Computed values

Crystal, Space group, Case, Theory, Remark, Result, observed
Sr5Mn2InO10, I4/mmm, -, PBE+U, -, magnetic moment 0.39 μ_B/atom, -
WP, P-6m2, -, PET-OMat-S (machine-learned potential), -, frequency of the lowest Γ-point optical mode (negative values denote imaginary frequencies) 357.3 cm^-1, -
HfNbSn2Se8, Cm, -, DFT (LDA), -, mean density of states in a window of roughly ±0.4 eV centred on EF 0.346 states/eV per atom, -
TiGaAl, I41md, -, PET-OMAD-S (machine-learned potential), -, atomic volume 15.3 Å³ per atom, -
SnCd3Se2Te2, P4mm, +1.6% uniaxial strain parallel to [110], rev-vdW-DF2, -, length of lattice vector a 4.251 angstrom; lattice parameter c 11.89 angstrom; volumetric mass density 6.720 g/cm³; mean nearest-neighbor separation 2.879 angstrom; shortest Se–neighbor distance in the first coordination shell 2.822 angstrom; longest Se–X distance (X = first-shell neighbor) 3.035 angstrom, -
Hg2ZnSe3, I-4m2, -, DFT (PBEsol), -, calculated bandgap energy 0.00 eV, -
Y2O3, Pbcn, -, HSE06@PBE, -, calculated bandgap energy 6.20 eV, Y2O3 (Ia-3): band gap = 5.6 eV (approximate)
cubic ZnSe, -, "(001) in-plane biaxial strain of +1%, no out-of-plane cell relaxation", DFT (PBE), -, mean nearest-neighbor separation 2.498 angstrom; shortest Se–neighbor distance in the first coordination shell 2.498 angstrom; longest Se–X distance (X = first-shell neighbor) 2.498 angstrom, -
V2SSe3, -, ultrathin sheet, DFT (PBEsol), -, calculated bandgap energy 0.00 eV, -
CdTi4P4S, I4/mmm, -, MACE-MPA-0 (machine-learned potential), -, atomic volume 19.3 Å³ per atom, -
BeCl2, P-3m1, "+1.6% uniaxial strain along [1-100], other dimensions held", GW (G₀W₀@PBE), -, calculated smallest valence-to-conduction band gap at the same k-point 8.509 eV, -
CuZnO2, R3m, -, MACE-MPA-0 (machine-learned potential), -, atomic volume 12.1 Å³ per atom, -
RbBiO2, R-3m, -, BLYP, -, CBM effective mass 0.33 m0, -
CrNbCSi, R3m, -2.4% isotropic strain within the (0001) plane, vdW-DF-cx, -, calculated bandgap energy 0.00 eV, -
Cs4PdNiSb4, C2/m, -, DFT (PBEsol), -, volumetric mass density 5.318 g/cm³; mean nearest-neighbor separation 2.952 angstrom; length of lattice vector a 14.82 angstrom; lattice constant b 7.554 angstrom; lattice parameter c 6.606 angstrom; angle β between the conventional lattice vectors a and c 91.23 degrees, -
Ga5BAs6, P3m1, -, DFT (r2SCAN), -, elastic Debye temperature θD 368.9 K, -
Ba2ZrSnO6, P4/mmm, -, DFT (PBE), -, volumetric mass density 6.452 g/cm³; mean nearest-neighbor separation 2.270 angstrom; length of lattice vector a 4.224 angstrom; lattice parameter c 8.377 angstrom; mean bond length between the Sn site and its 5 nearest neighbours 2.098 angstrom, -
SnGeO2, -, ultrathin sheet, RPBE, doubtful, E_vac − E_CBM 3.31 eV, -
Mo2S3Se, P-3m1, +3% isotropic strain within the (0001) plane, GFN1-xTB (tight binding), doubtful: it relaxed to a cell whose proportions differ from the given one's by over 8%, atomic volume 19.5 Å³ per atom, -
HfWTe8, P422, "-2.25% biaxial strain in the (001) plane, other dimensions held", MACE-MPA-0 (machine-learned potential), -, E_strain 10.30 meV/atom; average of the two in-plane principal stresses (tension taken as positive) -2.596 GPa, -
MnCoNi6, P4/mmm, -0.8% isotropic strain within the (001) plane, DFT (PBEsol), -, atomic volume 10.6 Å³ per atom, -
Na2CuF4, P21/c, +3% uniaxial strain parallel to [010], DFT (PBE), doubtful, CBM effective mass 5.32 m0, -
HfZrTa2S8, P2/m, -3% uniaxial strain parallel to [010], DFT (LDA), -, mean density of states in a window of roughly ±0.4 eV centred on EF 0.335 states/eV per atom, -
Pb2Bi, P63/mmc, -, DFT (PBEsol), -, volumetric mass density 11.33 g/cm³; mean nearest-neighbor separation 3.277 angstrom; length of lattice vector a 5.621 angstrom; lattice parameter c 6.678 angstrom; average distance from the Pb site to the atoms in its nearest-neighbour shell 3.552 angstrom, -
LiPdAl2, Fm-3m, under 5 GPa pressure, DFT (PBEsol), -, incompressibility 135 GPa, -
Fe2Ge3Si, Fmm2, "+3% shear, axes [001] and [010]", DFT (PBE), -, magnetic moment 0.00 μ_B/atom, -
wurtzite GeC, P63mc, at 1.5 GPa, DFT (PBEsol), -, atomic volume 11.8 Å³ per atom, -
Cd2TeSe, P-4m2, -, CHGNet 0.3.0 (machine-learned potential), -, atomic volume 33.0 Å³ per atom, -
perovskite SrVO3, -, -, DFT (PBE), -, mean density of states in a window of roughly ±0.2 eV centred on EF 0.338 states/eV per atom; spin polarization around the Fermi energy 15.99 %, -
Cd2ZnSTe2, Imm2, -, HSE06@PBE, -, calculated bandgap energy 1.51 eV, -
TiSi5N8, I-4, under 6 GPa pressure, hybrid DFT (HSE06), -, calculated bandgap energy 4.33 eV, -
fcc Co, -, -, AM05, -, atomic volume 10.3 Å³ per atom, volume = 11.13 Å³/atom (diffraction)